First-principles data

Formula, Space group, System, experimental value, Theory, Mean atomic volume [A^3/atom]
AgGaTe2, I-42d, no spin, AgGaTe2 (I-42d): volume 29.51 Å³/atom (diffraction), r2SCAN+rVV10, 30.1
Bi2InNbO7, "Pmna, #53", -, -, HSE06, 13.9
Pt3Sn, "Pmmn, #59", spin polarisation off, Pt3Sn (Pm-3m): volume 16.00 Å³/atom (diffraction), r²SCAN, 16.4
Ti4C3N, R-3m, -, -, r²SCAN, 10.0
Ti2Pt, "I4/mmm, #139", -, -, r²SCAN, 15.9
Y2Ni5Si3, "Ibam, #72", -, -, r²SCAN, 14.6
MgB2O4, "C2/c, #15", -, -, HSE06, 7.8
high-temperature LaIr2Si2, -, -, LaIr2Si2 (I4/mmm): volume 17.18 Å³/atom (diffraction), r²SCAN, 17.6
kochkarite (PbBi4Te7), -, -, -, HSE06+D3, 32.4
Ba2PtSn6, "Amm2, #38", -, -, r2SCAN+rVV10, 30.6
Ni2AlO4, "Fd-3m, #227", -, -, r²SCAN, 9.5
TiP4O12, "Pbcn, #60", spin polarisation off, -, r²SCAN, 12.8
Cd3O2Cl2, P21/c, -, -, r2SCAN+rVV10, 18.2
Hf6CoGa2, "P-62m, #189", spin polarisation off, -, r²SCAN, 19.1
TaW5, "Cmmm, #65", -, -, revTPSS, 15.9
Ta2WB2, "P4/mbm, #127", -, -, r²SCAN, 12.2
alpha-YbAlB4, -, -, "volume 9.93 Å³/atom (298 K, diffraction)", r²SCAN, 9.9
TlCrF4, "C2/c, #15", -, -, r2SCAN+U, 14.6
Al2SiS, I-42d, -, -, r2SCAN+rVV10, 21.5
Ag3PSe4, "Pmn21, #31", -, -, HSE06, 25.3
ScIn(BO3)2, "R-3, #148", -, -, r²SCAN, 10.2
GdHg5, "Cmmm, #65", -, -, r²SCAN, 24.1
Sc30C40Cl, C2, no spin, -, r²SCAN, 12.4
ordered Sb2Te1.5S1.5, "Pmc21, #26", -, -, r2SCAN+rVV10, 28.7
MnFe7(PO4)8, Pm, -, -, r2SCAN+U, 11.5
o-Zr3N4, -, -, Zr3N4 (I-43d): volume 10.94 Å³/atom (diffraction), r2SCAN+D4, 12.3
LiCr2B6, "P6/mmm, #191", -, -, r²SCAN, 8.2
SrNi2Ga2, "Fddd, #70", -, -, r²SCAN, 18.6
CsScW2O8, "P-3m1, #164", -, -, HSE06, 20.6
Sc3BO6, "Cmc21, #36", -, -, HSE06+D3, 9.8
Nb3As, "P42/n, #86", -, volume 17.22 Å³/atom (diffraction), r²SCAN, 17.4
Y3Zr(PO4)4, P1, -, -, r²SCAN, 11.2